AlB2-type scandium diboride was studied in PBEsol, where its basal-plane ρ_e-ph at 300 K equals 7.259 μΩ·cm, its 300 K lattice-scattering resistivity along c equals 8.383 μΩ·cm, its EPC constant λ equals 0.296 and its electronic mean free path at T = 300 K equals 14.19 nm. As measured, it has a resistivity of 55 μΩ cm and a resistivity of 55 μΩ cm (293 K, approximate, read from a figure). Within HSE06, CaAgP (P63/mmc) is found to have a heat of formation of -0.80 eV/atom. La1 Li1 Na1 Te4 Y1 (P2/m) was studied in r²SCAN, where its ε_s equals 18.0. Within HSE06, Cd2 Hg1 S2 Te1 (Imm2) is found to have a lattice constant a of 4.334 Å, a cell parameter along the b axis of 12.98 Å, a lattice constant c of 6.091 Å, a mass per unit volume of 5.983 g cm⁻³, a nearest-neighbor distance averaged over all atoms of 2.599 Å and a minimum first-shell distance around Hg of 2.583 Å. Within HSE06, beta-molybdenum monoboride (Cmcm) (+3.6% biaxial strain in the (100) plane) is found to have a V/N of 10.7 Å3/atom. Measurements on unstrained MoB (I41/amd) find a volume of 10.23 Å³/atom (diffraction). Within PBEsol, Mo1 Sn1 W1 (I4/mmm) (-1% biaxial strain in the (001) plane) is found to have a calculated E_gap of 0.00 eV. HfTaAu (P4/nmm) was studied in MACE-MPA-0 (machine-learned potential), where its lowest zone-center optical phonon frequency (negative if imaginary) equals 67.22 cm-1. Ag1 Ga1 Mg1 Te3 (Cm) was studied in HSE03 (remark: doubtful), where its hole effective mass (harmonic mean over directions) equals 0.599 mₑ. Co1 Pt1 Si1 (P4/nmm) was studied in PBEsol, where its lowest zone-center optical phonon frequency (negative if imaginary) equals 87.98 cm-1, its basal-plane ρ_e-ph at 300 K equals 25.40 μΩ·cm, its 300 K lattice-scattering resistivity along c equals 20.78 μΩ·cm, its EPC constant λ equals 0.272 and its electronic mean free path at T = 300 K equals 4.855 nm. Ag1 C1 N1 O1 (P2_1/m) (+2% biaxial strain in the (001) plane) was studied in r²SCAN+D3(BJ) (remark: without LO-TO splitting), where its ω_max(Γ) equals 2238 cm-1. When unstrained Ag1 C1 N1 O1 (P21/m) is measured, the highest zone-centre phonon is 2152 cm⁻¹ (powder, FT-IR absorption). Within HISS+SOC, Au6 Cu1 (P4/mmm) is found to have a DOS within ~0.2 eV of E_F of 0.222 states/eV per atom. Within HSE06, Hf3 In1 Sc5 (Imm2) is found to have a DOS within ~0.4 eV of E_F of 1.047 states/eV per atom and a mixing energy relative to Sc8In and Hf8In in the I4/mmm structure of 57.79 meV per atom.